Q: What does PET-OMat-S (machine-learned potential) give for hexagonal WSiC2 (P63mc)?
A: The average volume per atom is 11.7 Å^3/atom.

Q: What does rev-vdW-DF2 give for alpha-MoO3 (+2% uniaxial strain along [100])?
A: The average volume per atom is 13.0 Å^3/atom.
When unstrained MoO3 (Pnma) is measured, the volume is 12.69 Å³/atom (diffraction).

Task: estimate the PET-OMat-S (machine-learned potential) result for hexagonal ScBN2 (P-6m2).
Answer: average volume per atom 10.6 Å^3/atom

Q: What does PBE+D3(BJ) give for trigonal Sn2Pt2S7Se (P3m1) (-2.25% biaxial strain in the (0001) plane)?
A: The average volume per atom is 20.1 Å^3/atom.

Q: What does GFN1-xTB (tight binding) give for In6P5As (C222) (+2.4% biaxial strain in the (001) plane)?
A: The average volume per atom is 27.3 Å^3/atom.

Task: estimate the DFT (PBEsol) result for orthorhombic Li2HgGeO4 (C2221) (-1.5% uniaxial strain along [010]).
Answer: average volume per atom 12.5 Å^3/atom

Task: estimate the DFT (PBE) result for tetragonal Hf2Ge (I4/mcm) (-1.5% biaxial strain in the (100) plane).
Answer: average volume per atom 19.1 Å^3/atom

Q: What does MACE-MPA-0 (machine-learned potential) give for tetragonal AlGe2TaO6 (P4/mmm)?
A: The average volume per atom is 12.0 Å^3/atom.